When ZnHfN2 (space group P3m1) (at 20 GPa) is calculated with GGA-PBEsol, the theoretical electronic band gap is 2.26 eV.

We ran HSE on SeSr2Te (space group R-3m, rhombohedral) and found that its theoretical electronic band gap is 2.56 eV.

When unstrained In2Te3 (F-43m) is measured, the band gap is 1.2 eV. We ran HSE06+D3(BJ) on Bi2Te3-type In2Te3 (space group R-3m) (+4.5% uniaxial strain along [11-20]) and found that its theoretical electronic band gap is 0.00 eV.

We ran evGW0@r2SCAN on tolovkite (IrSbS) (space group P213) and found that its theoretical electronic band gap is 1.73 eV.

We ran r²SCAN on As2Ba2O7 (space group Imma, orthorhombic) and found that its theoretical electronic band gap is 0.90 eV.

When MgHgZn2Se4 (space group P-4m2) (-1.5% biaxial strain in the (001) plane) is calculated with GGA-PBEsol, the theoretical electronic band gap is 0.67 eV.

When F6LiRu (space group P312, trigonal) is calculated with BLYP, the theoretical electronic band gap is 1.11 eV.

When LaPd4Zn (space group Cmmm, orthorhombic) (-3% biaxial strain parallel to (100)) is calculated with HSE, the theoretical electronic band gap is 0.00 eV.

When monoclinic Mo2O8Zr (space group C2/c, monoclinic) (uniaxial strain ∥ [001]: -0.75%) is calculated with HSE, the theoretical electronic band gap is 4.35 eV.

Experiment gives Cu2SiTe4Zn (tetragonal, I-42m) at ambient pressure a band gap of 1.47 eV. When stannite-type Cu2SiTe4Zn (P = 3 GPa) is calculated with GGA-PBEsol, the theoretical electronic band gap is 0.27 eV.

When F6HgNaRb (space group P312, trigonal) is calculated with HSE, the theoretical electronic band gap is 0.00 eV.

In experiments on unstrained HfS3 (monoclinic P2_1/m, P21/m), the band gap is 2.45 eV (single crystal, UV-VIS absorption). When HfS3 (space group P2_1/m, monoclinic) (uniaxial strain ∥ [010]: -1.5%) is calculated with DD-PBE0, the theoretical electronic band gap is 1.72 eV.

When Sc2Te3 (space group C2/c, monoclinic) is calculated with vdW-DF3-opt1, the theoretical electronic band gap is 0.00 eV.

When CaPdCu4 (space group F-43m) is calculated with HSE, the theoretical electronic band gap is 0.00 eV.

When LaNb2Ru3 (space group P4/mmm) is calculated with LDA (VWN), the theoretical electronic band gap is 0.00 eV.

When NbRh (L1_0, P4/mmm) at ambient pressure is measured, the band gap is 0 eV (a metal, no gap). We ran HSE on NbRh (space group P2/m, monoclinic) (P = 6 GPa) and found that its theoretical electronic band gap is 0.00 eV.

When ScSbO4 (space group Cmmm) is calculated with HSE, the theoretical electronic band gap is 3.38 eV.

When AlGaN3Sc (space group P3m1, trigonal) (uniaxial strain ∥ [1-100]: +1%) is calculated with M06-SX, the theoretical electronic band gap is 2.85 eV.

As measured, unstrained CCsFO3Pb (P-6m2) has a band gap of 4.1 eV (experimental value quoted from Tran et al. 2014). We ran HSE on CCsFO3Pb (space group P-6m2, hexagonal) (+1.5% biaxial strain parallel to (0001)) and found that its theoretical electronic band gap is 4.83 eV.

When Cs3AuBr2 (space group I4/mmm) is calculated with HSE, the theoretical electronic band gap is 3.32 eV.

When KLiO2 (space group P6_3/mmc, hexagonal) is calculated with CAM-B3LYP, the theoretical electronic band gap is 6.69 eV.

When BeSTe2Zn2 (space group P6_3mc, hexagonal) is calculated with DFT-LDA, the theoretical electronic band gap is 0.46 eV.

We ran PBEsol+SOC on Ba3Bi2FeO9 (space group P-3m1, trigonal) and found that its theoretical electronic band gap is 0.00 eV.

We ran HSE on scheelite-type BaO4W (space group I4_1/a, tetragonal) and found that its theoretical electronic band gap is 5.84 eV.